Computed values

formula  space group  system  method  result  experimental value
Sr2K2AsPO8  Amm2  -  PBEsol  G_VRH 34.73 GPa; aggregate Young's modulus Y (VRH) 88.57 GPa; Poisson's ratio (Voigt–Reuss–Hill average) 0.275; longitudinal sound velocity v_l (polycrystalline) 5.490 km s⁻¹; transverse wave speed c_T in a polycrystalline solid 3.059 km s⁻¹  -
AuCu2PS4  I-42m  -  PBEsol  G_VRH 15.11 GPa; aggregate Young's modulus Y (VRH) 42.97 GPa; single-crystal elastic constant C11 119.1 GPa; single-crystal elastic constant C12 84.08 GPa; single-crystal elastic constant C13 77.49 GPa  -
SrMgAgAl2  Imm2  -  SevenNet-l3i5 (machine-learned potential)  G_VRH 16.68 GPa; aggregate Young's modulus Y (VRH) 44.76 GPa; Poisson's ratio (Voigt–Reuss–Hill average) 0.342; longitudinal sound velocity v_l (polycrystalline) 4.235 km s⁻¹; transverse wave speed c_T in a polycrystalline solid 2.077 km s⁻¹; Debye temperature from elastic constants 242.4 K  -
ordered BaRhSi1.5Ge1.5  C2  -  MACE-MPA-0 (machine-learned potential)  G_VRH 38.90 GPa; aggregate Young's modulus Y (VRH) 101.2 GPa; frequency of the highest optical mode at Γ in the computed cell 323.1 1/cm; mixing energy relative to BaRhGe3 and BaRhSi3 in the I4mm structure -1.437 meV atom⁻¹; Poisson's ratio (Voigt–Reuss–Hill average) 0.300; longitudinal sound velocity v_l (polycrystalline) 4.681 km s⁻¹  -
PbWF6  R-3  -  SevenNet-0 (machine-learned potential)  G_VRH 7.17 GPa; aggregate Young's modulus Y (VRH) 17.43 GPa; single-crystal elastic constant C11 16.44 GPa; single-crystal elastic constant C12 0.48 GPa; single-crystal elastic constant C13 12.51 GPa; single-crystal elastic constant C33 32.91 GPa  -
ZrSiC2  Cm  -  PBEsol  G_VRH 61.83 GPa; aggregate Young's modulus Y (VRH) 166.3 GPa; Poisson's ratio (Voigt–Reuss–Hill average) 0.345; longitudinal sound velocity v_l (polycrystalline) 7.291 km s⁻¹; transverse wave speed c_T in a polycrystalline solid 3.549 km s⁻¹; Debye temperature from elastic constants 516.8 K  -
Cs4AuBr3  Cmmm  -  PET-OMAD-S (machine-learned potential)  G_VRH 5.61 GPa; aggregate Young's modulus Y (VRH) 14.50 GPa; Poisson's ratio (Voigt–Reuss–Hill average) 0.293; longitudinal sound velocity v_l (polycrystalline) 2.095 km s⁻¹; transverse wave speed c_T in a polycrystalline solid 1.134 km s⁻¹; Debye temperature from elastic constants 105.1 K  -
Ag2ScGaSe2Te2  C2  -  PET-MAD-S 1.6 (machine-learned potential)  G_VRH 10.96 GPa; aggregate Young's modulus Y (VRH) 30.49 GPa; Poisson's ratio (Voigt–Reuss–Hill average) 0.391; longitudinal sound velocity v_l (polycrystalline) 3.396 km s⁻¹; transverse wave speed c_T in a polycrystalline solid 1.436 km s⁻¹; Debye temperature from elastic constants 157.3 K  -
Ag2MgGeS2Se2  Fmm2  -  PET-OMAD-S (machine-learned potential)  G_VRH 13.63 GPa; aggregate Young's modulus Y (VRH) 37.86 GPa; Poisson's ratio (Voigt–Reuss–Hill average) 0.389; longitudinal sound velocity v_l (polycrystalline) 3.974 km s⁻¹; transverse wave speed c_T in a polycrystalline solid 1.697 km s⁻¹; Debye temperature from elastic constants 199.5 K  -
AgAlSnTe4  I-4  -  MACE-MPA-0+D3(BJ) (machine-learned potential)  G_VRH 13.23 GPa; aggregate Young's modulus Y (VRH) 34.75 GPa; single-crystal elastic constant C11 39.64 GPa; single-crystal elastic constant C12 23.79 GPa; single-crystal elastic constant C13 27.56 GPa; single-crystal elastic constant C33 42.93 GPa  -
AgIn4AlTe8  P-42m  -  PET-OMAD-S (machine-learned potential)  G_VRH 14.81 GPa; aggregate Young's modulus Y (VRH) 37.45 GPa; single-crystal elastic constant C11 38.99 GPa; single-crystal elastic constant C12 20.29 GPa; single-crystal elastic constant C13 20.51 GPa; single-crystal elastic constant C33 37.97 GPa  -
FeCo2Pt  P4/mmm  -  SevenNet-l3i5 (machine-learned potential)  G_VRH 104.4 GPa; aggregate Young's modulus Y (VRH) 276.5 GPa; single-crystal elastic constant C11 403.9 GPa; single-crystal elastic constant C12 167.7 GPa; single-crystal elastic constant C13 225.6 GPa; single-crystal elastic constant C33 322.8 GPa  -
cubic perovskite KTaO3  -  initial symmetry P4mm  PET-OMAD-S (machine-learned potential)  G_VRH 119.9 GPa; aggregate Young's modulus Y (VRH) 297.9 GPa; single-crystal elastic constant C11 428.9 GPa; single-crystal elastic constant C12 74.64 GPa; single-crystal elastic constant C44 91.88 GPa; energy relative to the Pm-3m phase 0.00 meV atom⁻¹  shear modulus = 124 GPa, Young's modulus = 316 GPa, C11 = 434.4 GPa (cubic perovskite, single crystal, Brillouin scattering), C12 = 103 GPa (cubic, single crystal, 298 K), C44 = 99 GPa (cubic perovskite, single crystal, Brillouin scattering)
NbCoIrSi2  I-4m2  -  PET-OMat-S (machine-learned potential)  G_VRH 75.93 GPa; aggregate Young's modulus Y (VRH) 202.5 GPa; single-crystal elastic constant C11 297.4 GPa; single-crystal elastic constant C12 138.5 GPa; single-crystal elastic constant C13 150.3 GPa; single-crystal elastic constant C33 360.2 GPa  -
ScCu4Cd  F-43m  -  PET-OMAD-S (machine-learned potential)  G_VRH 61.16 GPa; aggregate Young's modulus Y (VRH) 156.4 GPa; single-crystal elastic constant C11 185.8 GPa; single-crystal elastic constant C12 84.00 GPa; single-crystal elastic constant C44 69.13 GPa; Poisson's ratio (Voigt–Reuss–Hill average) 0.279  -
CaCu4Sn  F-43m  -  MACE-MPA-0 (machine-learned potential)  G_VRH 29.91 GPa; aggregate Young's modulus Y (VRH) 79.69 GPa; single-crystal elastic constant C11 108.0 GPa; single-crystal elastic constant C12 64.62 GPa; single-crystal elastic constant C44 37.10 GPa; Poisson's ratio (Voigt–Reuss–Hill average) 0.332  -